DFT results

Ti3VN4 in #65, Mo at the vanadium position (Mo(V)), 1-in-4 replacement; GGA-PBEsol; density of states within about 0.4 eV of the Fermi energy: 0.470 states/eV per atom
TaSn3S8 in #164, Se at the S position (SeS) (site 4 of 4), 1-in-24 replacement; DFT-LDA; density of states within about 0.4 eV of the Fermi energy: 0.197 states/eV per atom
Ti4CrAlN2 in #187, neutral Cr-on-Al antisite (CrAl), 32 atoms per supercell; GGA-PBEsol; density of states within about 0.4 eV of the Fermi energy: 0.744 states/eV per atom; spin polarization near the Fermi level: -4.25 %; largest single-site spin moment (m_max): 2.578 μB
Ni8N in #225, Fe at the Ni position (FeNi) (13-fold site), 1-in-32 replacement; r²SCAN; density of states within about 0.4 eV of the Fermi energy: 1.127 states/eV per atom; spin polarization near the Fermi level: -53.78 %; total spin magnetic moment of the cell: 16.85 μB; largest single-site spin moment (m_max): 2.866 μB
Ti2MoCu in Fm-3m, neutral Ti vacancy, 32-atom cell; HSE; density of states within about 0.4 eV of the Fermi energy: 0.577 states/eV per atom
NbWPd2Si2 in P21/m; r²SCAN; density of states within about 0.4 eV of the Fermi energy: 0.437 states/eV per atom
La2PdZnAs2O2 in P-4m2, Sn substituting for As, 1 in 8; optB88-vdW; density of states within about 0.4 eV of the Fermi energy: 0.337 states/eV per atom
Ba5Ag3 in #193, La at the Ba position (LaBa) (14-fold site), 1-in-20 replacement; GGA-PBEsol; density of states within about 0.4 eV of the Fermi energy: 1.009 states/eV per atom
Hf6ZrCN6 in R3m; HSE; density of states within about 0.4 eV of the Fermi energy: 0.232 states/eV per atom
Ta2Mo2Se7Te in #6, neutral Mo-on-Ta antisite (MoTa) (next to 4 Se and 2 Te), 24 atoms per supercell; SG4; density of states within about 0.4 eV of the Fermi energy: 0.520 states/eV per atom
PdAl in P213, Mg substituting for Pd, 25% Mg; v2-sregTM; density of states within about 0.4 eV of the Fermi energy: 0.262 states/eV per atom
W2RuCuAl4 in #25; HSE; density of states within about 0.4 eV of the Fermi energy: 0.358 states/eV per atom
SrSc2In3 in P4/mmm, Ag substituting for In (14-fold site), 1 in 12; r²SCAN; density of states within about 0.4 eV of the Fermi energy: 0.633 states/eV per atom
Ti2Ta2Co in I4/mmm, neutral Co-on-Ta antisite, 25-atom cell; WC (remark: doubtful: the average over energy may be far from the value at the Fermi level itself, and can even change the other way); density of states within about 0.4 eV of the Fermi energy: 1.059 states/eV per atom
BaMnAl3 in #221, neutral Ba-on-Al antisite (BaAl), 40 atoms per supercell; DFT-LDA (remark: doubtful); density of states within about 0.4 eV of the Fermi energy: 0.426 states/eV per atom
La8Bi3Te4Se in #166; HSE; density of states within about 0.4 eV of the Fermi energy: 0.425 states/eV per atom
Sc2AgGa in #123, neutral Ag-on-Sc antisite (AgSc), 32 atoms per supercell; HSE12s; density of states within about 0.4 eV of the Fermi energy: 0.504 states/eV per atom
Ni5Si2 in #66; HSE; density of states within about 0.4 eV of the Fermi energy: 0.323 states/eV per atom
Rh3Ni5 in #119; GGA-PBEsol; density of states within about 0.4 eV of the Fermi energy: 1.649 states/eV per atom; spin polarization near the Fermi level: -20.15 %; largest single-site spin moment (m_max): 0.639 μB
cubic spinel copper(II) chromite; optB86b-vdW; density of states within about 0.4 eV of the Fermi energy: 0.562 states/eV per atom; spin polarization near the Fermi level: 97.97 %; largest single-site spin moment (m_max): 2.580 μB [observed: CuCr2O4 (Fddd): ordered moment = 2.61 μB (for Cr, 2 K, neutron powder diffraction)]
ScPt5Sb in #123; HSE (remark: doubtful: the average over energy may be far from the value at the Fermi level itself, and can even change the other way); density of states within about 0.4 eV of the Fermi energy: 0.138 states/eV per atom
W2Ga2Al7 in #12; HISS+SOC; density of states within about 0.4 eV of the Fermi energy: 0.244 states/eV per atom
TiHf2NbO8 in #25, neutral O monovacancy (VO) (site 6 of 8), 24 atoms per supercell; HSE; density of states within about 0.4 eV of the Fermi energy: 0.151 states/eV per atom
Ca6Ag16N in #229, neutral native Ca interstitial (Ca(i)), 46 atoms per supercell; r²SCAN; density of states within about 0.4 eV of the Fermi energy: 0.358 states/eV per atom